First-principles data

YOH (Fddd)
functional: MACE-MPA-0 (machine-learned potential)
volume: 14 Å³/atom

MgCd7Se3Te5 (Cm, No. 8), +1% uniaxial strain along [010]
functional: PET-OMAD-S (machine-learned potential)
volume: 32 Å³/atom

Ba2Bi2O2Se3 (C2/m, No. 12), +0.75% uniaxial strain along [010]
functional: PBEsol
volume: 26 Å³/atom
measured: unstrained Ba2Bi2O2Se3 (P21/c): volume = 26.45 Å³/atom (295 K, diffraction)

ScSn3Ge4 (Pm-3m, No. 221)
functional: MACE-MPA-0 (machine-learned potential)
volume: 24 Å³/atom

LuInO3 (C2/m, No. 12)
functional: SevenNet-0 (machine-learned potential)
volume: 14 Å³/atom

TlGeI3 (Pm-3m)
functional: LDA
volume: 37 Å³/atom

SnGeSi2O8 (Cmmm, No. 65), at 15 GPa
functional: rigid-ion Morse (force field)
volume: 9 Å³/atom

YScBN3 (C2/m, No. 12)
functional: r2SCAN
volume: 11 Å³/atom

Pb7C (Amm2, No. 38)
functional: PBE+SOC
volume: 35 Å³/atom

HfZrGe2O8 (P2), -0.5% biaxial strain in the (100) plane
functional: PBE
volume: 13 Å³/atom

Sc2In (P6_3/mmc, No. 194), +0.5% biaxial strain in the (11-20) plane
functional: PBEsol
volume: 22 Å³/atom

BiAl3O6 (Cm, No. 8)
functional: PBE
volume: 12 Å³/atom

MoNbAl6 (C2/m), at 8 GPa
functional: vdW-DF
volume: 15 Å³/atom

Sr2RuNbO6 (C2/m, No. 12), -1% uniaxial strain along [010]
functional: PBEsol
volume: 12 Å³/atom

Cu2GaAl2 (P3m1, No. 156), at 2 GPa
functional: PBEsol
volume: 14 Å³/atom

TiNbN2 (Imma)
functional: MACE-MPA-0 (machine-learned potential)
volume: 10 Å³/atom

SrAl2HfO6 (P4/mmm), at 15 GPa
functional: PBEsol
volume: 9 Å³/atom

SiGe (P63mc), started as P63mc
functional: PET-MAD-S 1.6 (machine-learned potential)
volume: 21 Å³/atom

Ba3ZrTi2O9 (Cmmm, No. 65), +1.5% uniaxial strain along [100]
functional: MACE-MPA-0+D3(BJ) (machine-learned potential)
volume: 14 Å³/atom

WMoO6 (P4/n, No. 85), -2% uniaxial strain along [100]
functional: PET-OMat-S (machine-learned potential)
volume: 14 Å³/atom

NaSr2SiI (P4mm, No. 99)
functional: PBEsol
volume: 42 Å³/atom

Sn3GeTe3Se (R3m, No. 160), -3% biaxial strain in the (0001) plane
functional: PBEsol
volume: 29 Å³/atom

HgBr2 (P4_2/nmc, No. 137), -1% biaxial strain in the (001) plane
functional: PET-MAD-S 1.6+D3(BJ) (machine-learned potential)
volume: 33 Å³/atom
measured: unstrained HgBr2 (Cmc21): volume = 32.73 Å³/atom (diffraction)

Sn2GeC2 (Imm2, No. 44)
functional: r2SCAN
remark: doubtful: the cells may differ in a second way, such as a distortion that only some of them made, so their differences needn't come from the stated change
volume: 19 Å³/atom

SiGe5 (I-4m2, No. 119), at 1.5 GPa
functional: Tersoff (force field)
volume: 22 Å³/atom

MoAg (Cmmm), -1.5% uniaxial strain along [100]
functional: PBEsol
volume: 16 Å³/atom

Mg10TlAs (Amm2, No. 38)
functional: PBEsol
volume: 22 Å³/atom

YScV2O6 (P-3m1, No. 164), spins alternating (0001) planes
functional: PBE
volume: 12 Å³/atom

cubic HfO2
functional: PBEsol
volume: 11 Å³/atom
measured: volume = 11.15 Å³/atom (diffraction)

RuCuAl2 (Amm2, No. 38), -3% biaxial strain in the (001) plane
functional: PET-OMat-S (machine-learned potential)
volume: 13 Å³/atom

Ag (Fm-3m), at 6 GPa
functional: SCC-DFTB (tight binding)
volume: 18 Å³/atom
measured: Ag (Fm-3m) at ambient pressure: volume = 16.87 Å³/atom (diffraction)

PdPt2 (P6_3/mmc, No. 194)
functional: PBE
volume: 16 Å³/atom